Computed values

crystal & space group & case & method & remark & result & experiment \\
\hline
HgMg2S2Te & No. 156 & - & PET-MAD-S 1.6 (machine-learned potential) & - & elastic constant C44 14.38 GPa; Poisson's ratio (Hill average) 0.345; longitudinal speed of sound in a polycrystal 3.954 km/s; transverse speed of sound in a polycrystal 1.925 km/s; elastic Debye temperature 214.8 K & - \\
Mg2Ta2IBr7 & Cm & - & BEEF-vdW & - & volume 29.2 Å³/atom & - \\
Ag3AuSe2 & No. 155 & - & DFT-LDA & - & computed band gap 0.66 eV & Ag3AuSe2 (I4132): band gap 0.9 eV (powder, diffuse reflectance) \\
CoNiSn4 & P4/mmm & - & SevenNet-0 (machine-learned potential) & - & elastic constant C44 16.59 GPa; Poisson's ratio (Hill average) 0.388; longitudinal speed of sound in a polycrystal 3.772 km/s; transverse speed of sound in a polycrystal 1.611 km/s; elastic Debye temperature 198.2 K & - \\
TaTiVN3 & P-6 & - & r2SCAN meta-GGA & - & density 8.573 g/cm³; mean distance to the nearest neighbour 2.009 Å; lattice constant a 5.053 Å; lattice constant c 2.819 Å; mean distance from the Ti site to its 3 nearest neighbours 1.960 Å & - \\
FeB & No. 63 & under +6.75% shear between [100] and [001] & HSE12s & - & computed band gap 0.00 eV & unstrained FeB (Pnma): band gap 0 eV (a metal, no gap) \\
CdInPSe & No. 160 & - & GGA-PBEsol & - & volume 26.6 Å³/atom & - \\
Ga4AlP4Sb & No. 44 & -3% equibiaxial strain in (001) & HSE06 hybrid DFT & without LO-TO splitting & highest zone-center phonon 464 cm-1 & - \\